Task: estimate the DFT (r2SCAN) result for Pb4SSe2Te (P2/m).
Answer: lattice constant a 7.621 Å, lattice constant b 4.402 Å, lattice constant c 7.624 Å, density 7.896 g/cm³, mean distance to the nearest neighbour 3.079 Å and β of the conventional cell 109.5 °

Q: What does DFT (r2SCAN) give for Ti4InPbN2 (titanium indium lead nitride) (P-6m2) (-1.2% biaxial strain in the (0001) plane)?
A: The lattice constant a is 3.130 Å, the lattice constant c is 13.81 Å, the density is 7.672 g/cm³, the mean distance to the nearest neighbour is 2.321 Å, the shortest distance from N to its first shell of neighbours is 2.093 Å and the longest distance from N to its first shell of neighbours is 2.099 Å.

Task: estimate the r²SCAN+D3(BJ) result for SbSe (Imm2).
Answer: lattice constant a 3.925 Å, lattice constant b 14.33 Å, lattice constant c 4.144 Å, density 5.722 g/cm³, mean distance to the nearest neighbour 2.666 Å and shortest distance from Sb to its first shell of neighbours 2.666 Å

Task: estimate the hybrid DFT (HSE06) result for Mg3Hg2SeTe4 (R3m) (-2% biaxial strain in the (0001) plane).
Answer: lattice constant a 4.449 Å, lattice constant c 56.20 Å, density 5.500 g/cm³, mean distance to the nearest neighbour 2.737 Å, shortest distance from Mg to its first shell of neighbours 2.650 Å and longest distance from Mg to its first shell of neighbours 2.805 Å

Q: What does hybrid DFT (HSE06) give for Mg2SeS (P-4m2)?
A: The lattice constant a is 4.103 Å, the lattice constant c is 5.793 Å, the density is 2.719 g/cm³, the mean distance to the nearest neighbour is 2.490 Å, the shortest distance from Se to its first shell of neighbours is 2.555 Å and the longest distance from Se to its first shell of neighbours is 2.555 Å.

Task: estimate the r²SCAN+D3(BJ) result for C4H5N3O5 (P-1).
Answer: lattice constant a 6.193 Å, lattice constant b 6.834 Å, lattice constant c 8.122 Å, density 1.828 g/cm³, mean distance to the nearest neighbour 1.137 Å and shortest distance from H to its first shell of neighbours 0.972 Å
When it is measured, a = 6.302, b = 6.923, c = 8.233 Å (single crystal, 170 K, single-crystal X-ray diffraction, on the paper's own axes).

Q: What does DFT (PBEsol) give for ordered Ta0.5Nb0.5Co2 (P6_3mc) (no spin)?
A: The lattice constant a is 4.695 Å, the density is 11.58 g/cm³ and the mean distance to the nearest neighbour is 2.470 Å.

Q: What does DFT (PBEsol) give for CsBrCl6 (C2/m)?
A: The lattice constant a is 8.522 Å, the lattice constant b is 11.05 Å, the lattice constant c is 5.804 Å, the density is 2.711 g/cm³, the mean distance to the nearest neighbour is 2.347 Å and the β of the conventional cell is 107.6 °.